Simulation summary

[SevenNet-l3i5 (machine-learned potential)] BaCaO6Ti2 [P4mm, No. 99]: mean atomic volume = 12.8 Å³ per atom
[DFT-PBE] Si4TiZr [Amm2, No. 38], under uniaxial strain of +1% in the [010] direction: mean atomic volume = 15.7 Å³ per atom
[DFT-PBEsol] NiSe2 (nickel diselenide) [Pa-3, No. 205], (111)-plane biaxial strain: -1.5%: mean atomic volume = 16.3 Å³ per atom [experiment: unstrained NiSe2 (Pa-3): volume 17.65 Å³/atom (diffraction)]
[DFT-PBE] ZrMo3Fe3Ge6 [Cmm2] (remark: not the ground state): mean atomic volume = 15.5 Å³ per atom
[SevenNet-l3i5 (machine-learned potential)] Ge6PbSi5 [C2, No. 5]: mean atomic volume = 23.3 Å³ per atom
[CHGNet 0.3.0 (machine-learned potential)] HfZrTi2O8 [C2/m], -1.5% uniaxial strain along [001]: mean atomic volume = 11.8 Å³ per atom
[PET-OMAD-S (machine-learned potential)] TlInSeTe [Ima2], -2% biaxial strain in the (010) plane: mean atomic volume = 28.8 Å³ per atom
[DFT-PBEsol] As4O8Zr7 [P-1, No. 2]: mean atomic volume = 16.4 Å³ per atom